Computed values

Calculations on Fe$_{2}$Ni (001) [Pnma] (11.3 Å thin film) with DFT (PBEsol) yield a magnetic moment of 1.89 μB/atom.
With r2SCAN+SOC, we obtain for Co$_{3}$PtAl$_{4}$ [Im-3m] a magnetic moment of 0.24 μB/atom.
With BLYP, we obtain for a (10-11)-oriented film of Fe$_{3}$SnGe (approximately 8 Å thick, indexed in the unit cell of the ordered structure) a magnetic moment of 1.12 μB/atom.
Experiment gives Rh2NiGe (Fm-3m) a saturation moment per atom of 0.1425 μB (4.2 K, magnetization). With HSE06 hybrid DFT, we obtain for Rh$_{2}$NiGe [Fm-3m] (remark: doubtful: the cells may be in different spin or electronic states, so their differences needn't come from the stated change) a magnetic moment of 0.38 μB/atom.
With HSEsol, we obtain for alpha-ferric oxide (11-20) (9.4 Å thin film) a magnetic moment of 1.80 μB/atom.
As measured, MnCo2Al (Fm-3m) has a saturation moment per atom of 1 μB. With HSE06 hybrid DFT, we obtain for L21 MnCo$_{2}$Al a magnetic moment of 1.32 μB/atom.
Calculations on USbSe (100) [P4/nmm] (6.1 Å thin film) with HSE06 hybrid DFT yield a magnetic moment of 0.78 μB/atom.
With HISS, we obtain for Ba$_{2}$UCuO$_{6}$ (100) [I4/m] (8.5 Å thin film) a magnetic moment of 0.07 μB/atom.
With HSEsol, we obtain for double perovskite La$_{2}$MnNiO$_{6}$ (010) [P2$_{1}$/c] (8.1 Å thin film) a magnetic moment of 0.50 μB/atom.
Calculations on Ba$_{3}$HfTiMnO$_{9}$ [P3m1] with PBEsol+SOC yield a magnetic moment of 0.20 μB/atom.
Calculations on La$_{3}$Fe$_{2}$N$_{3}$P$_{2}$ (100) [I4/mmm] (3.8 Å thin film) with HISS yield a magnetic moment of 0.55 μB/atom.
With HISS, we obtain for a (110)-oriented film of Ti$_{4}$IrCu (approximately 8 Å thick, with Au on the outermost Cu sites) a magnetic moment of 0.23 μB/atom.
Calculations on NaFeGe$_{2}$O$_{6}$ pyroxene with PBEsol+U (remark: not the ground state) yield a magnetic moment of 0.50 μB/atom.
Calculations on an atomically thin sheet of CoSb$_{2}$O$_{3}$Br$_{2}$ [P-1] (thickness 1 layer) with r2SCAN+rVV10 (remark: not the ground state) yield a magnetic moment of 0.38 μB/atom.
With BEEF-vdW, we obtain for Mn$_{2}$Fe$_{10}$Pt$_{2}$CoNi [Imm2] a magnetic moment of 2.30 μB/atom.
With r2SCAN meta-GGA, we obtain for MnNiV$_{2}$O$_{7}$ [C2] (remark: not the ground state) a magnetic moment of 0.64 μB/atom.